formula & symmetry & case & measured & theory & result \\
\hline
hexagonal MoSn2 & P6222, #180 & - & - & DFT-r2SCAN & net magnetic moment μ 0.00 μ_B/atom \\
orthorhombic Rb2InGaH4 & Amm2, #38 & - & - & DFT-r2SCAN & volume per atom 21.9 Å³/atom \\
tetragonal SrNd2Se4 & I-42d, #122 & - & - & r2SCAN+rVV10 & ρ_calc 6.30 g/cm3; energy above the lowest-energy combination of other phases -3 meV/atom \\
orthorhombic AuBr & Cmme, #67 & - & - & DFT-HSE06 & computed lowest direct bandgap 2.68 eV \\
rhombohedral LiCaH3 & R-3c, #167 & - & - & GW (G₀W₀@r2SCAN) & computed electronic band gap 4.58 eV \\
orthorhombic CuGe4P3 & Amm2, #38 & - & - & DFT-PBE & volume per atom 20.7 Å³/atom \\
monoclinic Sb2Te2Se & P21/m, #11 & - & Sb2Te2Se (R-3m): band gap 0.34 eV (296 K, optical transmission) & DFT-HSE06 & computed electronic band gap 0.69 eV \\
rhombohedral Au3Ti4N3 & R-3m, #166 & - & - & DFT-r2SCAN & compression modulus 199 GPa \\
Li2CrF6 & P42/mnm & bands: r2scan, kelvin: 600 & - & r2SCAN+DMFT on the frontier bands at 600 K & single-axis instantaneous local moment (frontier-band DMFT) 2 Bohr magnetons \\
EuBiThO5 & P4/nmm & - & - & DFT-PBEsol & Hubbard-I f-to-conduction-band excitation energy 7.9 eV \\
monoclinic Pd2Se3S & P21, #4 & - & - & optB88-vdW & net magnetic moment μ 0.00 μ_B/atom \\
trigonal Li2ZrCl6 & P-31m, #162 & - & - & DFT-r2SCAN & q_Bader(Cl) -0.72 e \\
tetragonal Ba2RhO4 & I4/mmm, #139 & - & - & DFT-r2SCAN & mass loss as O2 in the first decomposition step 1.3 % \\
cubic KIF6 & F-43m, #216 & - & - & PBE0 & computed lowest direct bandgap 6.11 eV; ρ_calc 2.65 g/cm3; energy above the lowest-energy combination of other phases 88 meV/atom \\
trigonal MgZrBr3Cl3 & P-31m, #162 & - & - & DFT-PBE & volume per atom 31.7 Å³/atom \\
rhombohedral U2PS & R-3m, #166 & - & - & DFT-r2SCAN & net magnetic moment μ 1.33 μ_B/atom \\